Al1 Lu1 Te4 Zn1 (I-4) | DFT (r2SCAN) | theoretical density: 5.285 g/cc | mean distance to the closest neighbouring atom: 2.675 Å | unit-cell parameter a: 6.468 Å | unit cell dimension c: 11.68 Å | average Lu-site bond length (4 nearest neighbors): 2.909 Å
C5H4N2O2 (P21/m) | PET-OMAD-S+D3(BJ) (machine-learned potential) | average volume per atom: 9.4 Å³/atom [measured: volume = 10.17 Å³/atom (293 K, diffraction)]
Co1 La1 (P63/mmc), (0001) biaxial strain, ε_∥ = +1%, ε_⊥ = 0 | DFT (r2SCAN) | computed band gap: 0.00 eV
Al1 Re1 V2 (P42/mmc) | LAK | average volume per atom: 14.1 Å³/atom
Mn2 Ni9 Pt1 (P4/mmm) | v2-sregTM | DOS within ~0.4 eV of E_F: 1.020 states/eV per atom | near-E_F spin polarization: -26.96 % | maximum local spin moment: 3.352 μ_B
Br2 Ca3 Fe2 O5 (I4/mmm) | r2SCAN+D3(BJ) | DOS within ~0.4 eV of E_F: 0.190 states/eV per atom | near-E_F spin polarization: -55.51 % | maximum local spin moment: 3.942 μ_B
Hf1 La3 N2 (I4/mmm) | M06-SX | computed band gap: 0.00 eV
Bi2 Ga1 Hf3 Zr3 (P-62m), biaxial ε_∥ = +1.5%, (11-20) plane | MGGAC | computed band gap: 0.00 eV
Ca2 Ni1 O6 Pd1 (R-3), R-3-ordered, unlike-pair fraction 100% | DFT (r2SCAN) | computed band gap: 1.26 eV
fcc Ir (Fm-3m), +1.5% shear strain between [110] and [001] | MEAM (force field) | ΔE vs. the undeformed cell: 2.678 meV per atom | shear stress τ: 4.042 GPa
Cs1 K1 Li1 Sb1 (P21/m) | PET-MAD-S 1.6+D3(BJ) (machine-learned potential) (remark: without LO-TO splitting) | highest Γ-point phonon frequency: 480 cm⁻¹
Pt3 S4 Se6 V2 (P3m1), biaxial ε_∥ = +1.5%, (0001) plane | r2SCAN+D3(BJ) | net magnetization: 0.16 μB per atom
Cd4SSe2Te (Pmm2), at 2 GPa | DFT-LDA | computed band gap: 0.28 eV
Rb2TcF6 (P-3m1) | DFT (r2SCAN) (remark: doubtful: the average over energy may be far from the value at the Fermi level itself, and can even change the other way) | DOS within ~0.2 eV of E_F: 1.790 states/eV per atom
Cl6 Mg1 Zn2 (C2/m) | DFT (r2SCAN) (remark: doubtful: it includes the strain energy of another functional's geometry) | ΔH_f: -1.61 eV per atom
B4 Ni1 (R-3m), biaxial ε_∥ = -1.6%, (0001) plane | DFT (PBEsol) | DOS within ~0.2 eV of E_F: 0.166 states/eV per atom | ΔE vs. the undeformed cell: 5.054 meV per atom | average in-plane stress (tensile positive): -6.725 GPa
TiNb3CN3 (P3m1), +1.6% biaxial strain in the (0001) plane, other dimensions held | DFT (r2SCAN) | mean distance to the closest neighbouring atom: 2.194 Å | smallest first-neighbour distance of titanium: 2.127 Å | longest Ti bond length in the first coordination shell: 2.304 Å
As3 Ga4 In3 P4 (R3m), biaxial ε_∥ = -1.5%, (0001) plane | hybrid DFT (HSE06) (remark: doubtful: the cell may not be fully relaxed) | unit cell dimension c: 70.20 Å | smallest first-neighbour distance of gallium: 2.360 Å | longest Ga bond length in the first coordination shell: 2.457 Å | lattice strain perpendicular to the (0001) planes: 0.466 %
wurtzite ZnTe, biaxial ε_∥ = -0.8%, (10-10) plane | hybrid DFT (HSE06) | m_e*: 0.12 m_0 [measured: unstrained ZnTe (cubic, F-43m): electron mass = 0.122 m_e]
O6 Sr1 Te1 W1 (P3) | DFT (r2SCAN) | average volume per atom: 15.1 Å³/atom
Ir1 Sn2 (Fm-3m), biaxial ε_∥ = -1.5%, (110) plane | MS1 | average volume per atom: 20.9 Å³/atom [measured: unstrained Ir1 Sn2 (Fm-3m): volume = 21.22 Å³/atom (diffraction)]
Cu4Zn2SiGeS8 (C2), +3% uniaxial strain along [010], other dimensions held | MACE-MPA-0 (machine-learned potential) | ΔE vs. the undeformed cell: 5.053 meV per atom | σ (uniaxial, tension positive): 2.834 GPa
Al1 Ni3 (I4/mmm) | HSE03 | computed band gap: 0.00 eV [measured: Al1 Ni3 (Cu3Au type, Pm-3m): band gap = 0 eV (a metal, no gap)]
Hg3 Pb1 S4 (P-43m) | DFT (r2SCAN) | hole conductivity effective mass (directional harmonic mean): 1.423 m_0 | G_Hill: 4.56 GPa | Young's modulus (Voigt–Reuss–Hill average): 13.29 GPa | C11: 59.52 GPa | C12: 47.82 GPa
Ba1 Rb2 S4 Zn2 (C2/m) | DFT (PBEsol) | m_e*: 0.30 m_0
Cu9InSn2 (P-6m2) | PET-OMat-S (machine-learned potential) | bulk elastic modulus: 86 GPa
Cl4 Cs1 H2 K1 (I422) | hybrid DFT (HSE06) | ΔH_f: -1.32 eV per atom
Hf4CuAl (P4/mmm) | DFT (PBEsol) | average volume per atom: 19.0 Å³/atom
Ca1 O1 Sn1 Sr2 (P4/mmm) | MACE-MPA-0+D3(BJ) (machine-learned potential) (remark: without LO-TO splitting) | highest Γ-point phonon frequency: 265 cm⁻¹
Ga1 N5 Sc4 (I-4m2) | DFT (r2SCAN) | θ_D^el: 509.2 K
SrCu3InS4 (Ama2) | revTPSS (remark: doubtful: it includes the strain energy of another functional's geometry) | ΔH_f: -0.68 eV per atom
Co3 Lu2 Ni1 Si4 (Ibam), Ibam-ordered, unlike-pair fraction 25% | r2SCAN+rVV10 | DOS within ~0.4 eV of E_F: 0.545 states/eV per atom